First-principles data

Ga$_{2}$AlSb$_{3}$ in P3m1 | PBE (remark: doubtful: the gap is so narrow that the bands may be crossed or inverted) | calculated VBM–CBM gap: 0.1 eV
ZrW2MoN4 in P2/m, -2% biaxial strain in the (001) plane | PBEsol | atomic volume: 10 Å³ per atom
B5P3As2 in R3m, +3% biaxial strain in the (0001) plane | r2SCAN | (0001) out-of-plane strain: -0.527 %
ordered AlAs$_{0.5}$P$_{0.5}$ in P$\bar{4}$m2, under uniaxial strain of -0.5% in the [110] direction | r2SCAN | calculated direct band gap: 1.812 eV
ScGaAlN$_{3}$ in I4mm, -2% biaxial strain parallel to (001) | LDA | atomic volume: 9 Å³ per atom
CsCrP$_{2}$Te$_{7}$ in C2, under uniaxial strain of -2% in the [100] direction | PBE | maximum distance from Cr to its first-shell neighbors: 2.748 Å | ⟨ε$_{⊥}$⟩: 0.714 %
ordered Sn$_{1.5}$Ge$_{0.5}$C in I$\bar{4}$m2, under uniaxial strain of +1.5% in the [110] direction, other dimensions fixed | PBE (remark: doubtful) | DOS near E$_{F}$ (about ±0.2 eV): 0.119 states/eV per atom
Mg$_{5}$ZnO$_{6}$ in P4/mmm | MACE-MPA-0 (machine-learned potential) | elastic stiffness coefficient c$_{44}$: 123.0 GPa
BaSrZrSnO$_{6}$ in Pmmm | MACE-MPA-0 (machine-learned potential) | enthalpy of formation: -2.9 eV per atom
hawleyite (CdS), under uniaxial strain of -2% in the [001] direction | PBEsol | ρ$_{calc}$: 4.851 g/cm³ | average nearest-neighbor distance: 2.523 Å | shortest center-to-vertex distance in the Cd coordination polyhedron: 2.523 Å | maximum distance from Cd to its first-shell neighbors: 2.523 Å | ⟨ε$_{⊥}$⟩: 0.856 % [expt.: unstrained CdS (cubic, F-43m): density 4.82 g/cm³]
PtCu3 in C2/m, -0.75% biaxial strain in the (100) plane | r2SCAN | calculated VBM–CBM gap: 0.0 eV [expt.: unstrained PtCu3 (disordered fcc (A1), Fm-3m): band gap 0 eV (metallic, no gap)]
HfSnSe$_{4}$ in P$\bar{3}$m1, +0.8% biaxial strain parallel to (0001) | PBE+D3(BJ) | lattice constant a: 3.803 Å | c-axis length: 12.12 Å | ρ$_{calc}$: 6.705 g/cm³ | average nearest-neighbor distance: 2.702 Å | shortest center-to-vertex distance in the Sn coordination polyhedron: 2.719 Å | maximum distance from Sn to its first-shell neighbors: 2.719 Å
α-Si$_{3}$N$_{4}$, +1.6% biaxial strain parallel to (0001) | LDA | lattice constant a: 7.862 Å | c-axis length: 5.558 Å | ρ$_{calc}$: 3.132 g/cm³ | average nearest-neighbor distance: 1.734 Å | shortest center-to-vertex distance in the Si coordination polyhedron: 1.726 Å | maximum distance from Si to its first-shell neighbors: 1.754 Å [expt.: unstrained Si3N4 (α, P31c): a = 7.753, c = 5.618 Å (X-ray diffraction), density 3.2 g/cm³ (ceramic, hot pressed)]
EuNdRh$_{2}$Zn$_{2}$ in Pnma | PBE+U | lattice constant a: 7.123 Å | unit-cell edge length b: 4.175 Å | c-axis length: 16.61 Å
NiAs-type BeTe in P6$_{3}$/mmc | GFN1-xTB (tight binding) | atomic volume: 18 Å³ per atom
Al$_{3}$As$_{2}$Sb in Imm2, under uniaxial strain of +0.8% in the [100] direction | LDA | calculated VBM–CBM gap: 1.1 eV
MgZrO$_{3}$ in I4/mcm | PBE (remark: doubtful) | directional harmonic mean hole mass ⟨1/m$_{h}$*⟩⁻¹: 0.863 m₀
Sc$_{3}$Al$_{2}$GaN$_{6}$ in C2/m | HSE06 | calculated VBM–CBM gap: 1.9 eV
Bi$_{2}$S$_{3}$ in Pnma, under uniaxial strain of -2% in the [010] direction | LDA | electron effective mass m*: 0.48 m₀ [expt.: Bi2S3 (Pnma): electron mass 0.76 m_e (polycrystal, 3.4e+19 carriers per cm³, 295 K)]
Hf$_{4}$Ti$_{3}$C$_{3}$N$_{4}$ in I4mm | PET-OMat-S (machine-learned potential) | enthalpy of formation: -1.4 eV per atom
LaCo$_{6}$Ni$_{6}$B$_{6}$ in R$\bar{3}$m | PBE | atomic volume: 10 Å³ per atom
SnBiSbS$_{4}$, freestanding sheet | PET-MAD-S 1.6 (machine-learned potential) | lowest zone-center optical phonon frequency (negative if imaginary): 28.05 1/cm
LiSbSe$_{2}$, freestanding sheet, +1% equibiaxial in-plane strain | HSE06+D3(BJ) (remark: doubtful: the gap is so narrow that the bands may be crossed or inverted) | calculated VBM–CBM gap: 0.1 eV
ordered MgGe$_{0.5}$Si$_{0.5}$O$_{3}$ in R3 | LDA | calculated direct band gap: 4.453 eV
CSi3 in P-4m2 | PBEsol | atomic volume: 15 Å³ per atom
Rb2Cr2O7 in C2/c, -3% uniaxial strain along [010] | PET-OMat-S (machine-learned potential) | atomic volume: 19 Å³ per atom [expt.: unstrained Rb2Cr2O7 (C2/c): volume 17.69 Å³/atom (diffraction)]
WTe$_{2}$, freestanding sheet, +3% uniaxial strain along the shortest lattice vector | HSE06@PBE | electron affinity: 3.3 eV
ordered Cd$_{0.75}$Zn$_{0.25}$Te$_{0.5}$Se$_{0.5}$ in Amm2 | LDA | calculated direct band gap: 0.187 eV
Cu2ZnSnSTe3 in P1, -2.4% uniaxial strain along [001] | CHGNet 0.3.0 (machine-learned potential) | atomic volume: 27 Å³ per atom
NiPtAgAl in F$\bar{4}$3m | AM05 | enthalpy of formation: -0.3 eV per atom
La2In2N3F3 in Pm | SevenNet-l3i5+D3(BJ) (machine-learned potential) | lowest zone-center optical phonon frequency (negative if imaginary): 49.71 1/cm
ZrWGe$_{2}$Si$_{2}$ in C2 | PET-OMat-S (machine-learned potential) (remark: without LO-TO splitting) | highest phonon wavenumber at q = 0 (without LO–TO splitting): 381 1/cm